Simulation summary

formula & symmetry & system & experiment & theory & remark & result \\
\hline
EuAg$_{3}$Ga & I4mm & - & - & PET-OMat-S (machine-learned potential) & doubtful: it relaxed to a cell whose proportions differ from the given one's by over 8% & shear modulus (Hill average) 11.56 GPa; Young's modulus (Hill average) 32.40 GPa; elastic constant C11 59.99 GPa; elastic constant C12 45.92 GPa; elastic constant C13 56.58 GPa; elastic constant C33 79.92 GPa \\
Al6PAs5 & P-4m2 & - & - & PBEsol & - & long-wavelength refractive index (mean over directions) 3.055 \\
scheelite LaNbO$_{4}$ & - & - & LaNbO4 (C2/c): volume = 13.85 Å³/atom (diffraction) & optB86b-vdW & - & volume 14 Å³/atom \\
LaAg$_{2}$Al$_{2}$ & I4/mmm & - & - & LAK & - & density of states within about 0.2 eV of the Fermi level 0.544 states/eV per atom \\
SiC & Pnnm & - & SiC (phase not stated): band gap = 3.0 eV (indirect, at low temperature) & M05-2X & - & calculated band gap 3.7 eV \\
BaNi2P2 & I4/mmm & +3.6% biaxial strain in the (001) plane, other dimensions held & unstrained BaNi2P2 (I4/mmm): band gap = 0 eV (a metal, no gap) & HSE12 & doubtful: it relaxed to a cell whose proportions differ from the given one's by over 8% & calculated band gap 0.0 eV \\
Ga4NP2As & R3m & - & - & r²SCAN0 & - & calculated band gap 0.5 eV \\
HfRuI$_{6}$ & P-31m & -0.75% biaxial strain in the (0001) plane & - & rVV10 & - & lowest optical phonon at the zone centre (negative if imaginary) -47.90 cm⁻¹ \\
Zr$_{2}$TaSe$_{4}$Te$_{2}$ & P3m1 & - & - & rVV10 & - & energy of formation -0.9 eV/atom \\
SnPS3 & R-3 & -1% uniaxial strain along [11-20] & - & r2SCAN & - & calculated smallest direct gap 1.970 eV \\
ZrNiGe2 & P4/nmm & - & - & r²SCAN+rVV10 & - & calculated band gap 0.0 eV \\
Ba$_{2}$SrMn$_{2}$O$_{8}$ & R-3m & +1.5% biaxial strain in the (0001) plane & - & MACE-MPA-0 (machine-learned potential) & - & lowest optical phonon at the zone centre (negative if imaginary) -79.61 cm⁻¹ \\
Li2TlSb & Fm-3m & - & - & PBEsol & - & calculated smallest direct gap 0.179 eV \\
Cd3AsClI2 & Pm & on the lattice of Cd3SbClI2 & - & HSE12s & - & lowest optical phonon at the zone centre (negative if imaginary) 15.94 cm⁻¹ \\
In$_{3}$GaAs$_{3}$Sb & Pm & +0.75% uniaxial strain along [001] & - & r2SCAN & - & longest distance from Sb to its first shell of neighbours 2.775 Å; mean transverse strain -0.202 % \\
MgCuF$_{4}$ & P2$_{1}$/c & on the lattice of MgAgF4 & - & LDA & - & net moment 0.2 μB/atom \\